DFT results

At the DFT (PBE) level, a two-dimensional (2D) nanosheet of Ga3TeSeS (+1.5% biaxial strain in its plane) shows a calculated energy band gap of 1.46 eV.
According to GW (G0W0 from PBE), trigonal ordered In0.5Ga0.5N (P3m1) has a calculated energy band gap of 0.69 eV. In the lab, In0.5Ga0.5N (alloy, wurtzite, P63mc) shows a band gap of 1.75 eV (film, 295 K, optical absorption).
At the DFT (PBEsol) level, a sheet of MoW3Se6Te2 shows a calculated energy band gap of 1.39 eV.
At the PBE+U level, La2Ag2Zr3O10 (I4/mmm) shows a calculated energy band gap of 1.66 eV.
At the rVV10 level, ThZn2 (P6/mmm) shows a calculated energy band gap of 0.00 eV.
At the DFT (PBE) level, NiZnSb (F-43m) shows a calculated energy band gap of 0.00 eV.
According to PBE+D3, Ga5Al3Se8 (P3m1) has a calculated energy band gap of 1.00 eV.
According to DFT (PBEsol), monoclinic Nb3AsP2 (Cm) (+3% biaxial strain in the (001) plane) has a calculated energy band gap of 0.00 eV.
At the PBEsol+SOC level, a two-dimensional (2D) nanosheet of ordered NbMoS2.5Se1.5 shows a calculated energy band gap of 0.00 eV.
According to HSE06@PBE, trigonal MgZn5O6 (P31m) (-1.5% biaxial strain in the (0001) plane) has a calculated energy band gap of 2.86 eV.
At the hybrid DFT (HSE06) level, rhombohedral SrHgF3 (R3c) shows a calculated energy band gap of 0.00 eV.
At the DFT (PBE) level, rhombohedral GdAu3Al7 (R-3c) shows a calculated energy band gap of 0.00 eV.
According to DFT (r2SCAN), trigonal ordered Mg0.1Cd0.1Zn0.8Se (P3m1) has a calculated energy band gap of 1.54 eV.
At the DFT (PBE) level, Al3P2As (P3m1) shows a calculated energy band gap of 1.39 eV.
According to r2SCAN+SOC, orthorhombic ordered W0.5Mo0.5 (Cmmm) (+4.5% shear strain between [100] and [001]) has a calculated energy band gap of 0.00 eV.
According to DFT (r2SCAN), rhombohedral ordered Ge0.375Si0.625 (R3m) has a calculated energy band gap of 0.71 eV.
At the GW (G0W0 from PBE) level, rhombohedral BaTiO3 (R3m) shows a calculated energy band gap of 4.26 eV. In the lab, BaTiO3 (tetragonal, P4mm) shows a band gap of 3.3 eV.
According to r2SCAN+D3(BJ)-ATM, Sn4S3Se5 (Cm) (+2% biaxial strain in the (100) plane) has a calculated energy band gap of 0.72 eV.
At the MS2 level, MoZrSe4 (P-6m2) (+2% biaxial strain in the (0001) plane, other dimensions held) shows a calculated energy band gap of 0.00 eV.
At the DFT (PBEsol) level, Ti2CO2 (I-4m2) (+3% uniaxial strain along [100], other dimensions held) shows a calculated energy band gap of 0.85 eV.
According to GW (G0W0 from PBE), wurtzite gallium mononitride (-1% biaxial strain in the (0001) plane) has a calculated energy band gap of 2.90 eV. In experiments on unstrained GaN (P63mc), the band gap is 3.3 eV (298 K).
According to revTPSS, 15R-carborundum has a calculated energy band gap of 1.81 eV. When it is measured, the band gap is 3.0 eV (15R, indirect).
At the revPBE level, tetragonal BaPdF4 (I4/mcm) shows a calculated energy band gap of 1.14 eV.
According to DFT (LDA), tetragonal SrRu2As2 (I4/mmm) has a calculated energy band gap of 0.00 eV. Experimentally, SrRu2As2 (I4/mmm) has a band gap of 0 eV (a metal, no gap).